Simulation summary

At the MACE-MPA-0 (machine-learned potential) level, tetragonal Nb2MoPt intermetallic (P4/mmm, #123) shows a volume of 17 Å3/atom. According to rev-vdW-DF2, tetragonal TaVWRu intermetallic (P4mm, #99) (-4.5% strain applied along the [110] axis) has a volume of 15 Å3/atom. At the LAK level, Al4P3N (P-43m) shows a volume of 18 Å3/atom. According to BEEF-vdW, triclinic francium silver gold sulfide (Fr2AgAu5S4) (P-1, #2) has a volume of 35 Å3/atom. According to rVV10, SrBrI (C2/m) has a volume of 41 Å3/atom. At the GGA-PBEsol level, monoclinic Cu2Te2S (C2/m, #12) shows a volume of 22 Å3/atom. At the HSE level, orthorhombic strontium yttrium copper selenide (SrYCuSe3) (Cmcm, #63) shows a volume of 25 Å3/atom. At the MACE-MPA-0 (machine-learned potential) level, cubic ScPdSn intermetallic (F-43m, #216) shows a volume of 22 Å3/atom. At the PET-OMAD-S (machine-learned potential) level, tetragonal K2HfCl4Br2 (I4/m, #87) shows a volume of 29 Å3/atom. According to r²SCAN, tetragonal ordered Mg0.2Zn0.8Te (I-4, #82) has a volume of 30 Å3/atom. At the r²SCAN level, hexagonal cadmium molybdenum nitride (CdMoN2) (P6_3mc, #186) shows a volume of 12 Å3/atom. According to rigid-ion Morse (force field), hexagonal alumina (P6_3/mmc, #194) (pressure: 12 GPa) has a volume of 8 Å3/atom. Experiment gives Al2O3 (R-3c) at ambient pressure a volume of 8.47 Å³/atom (diffraction).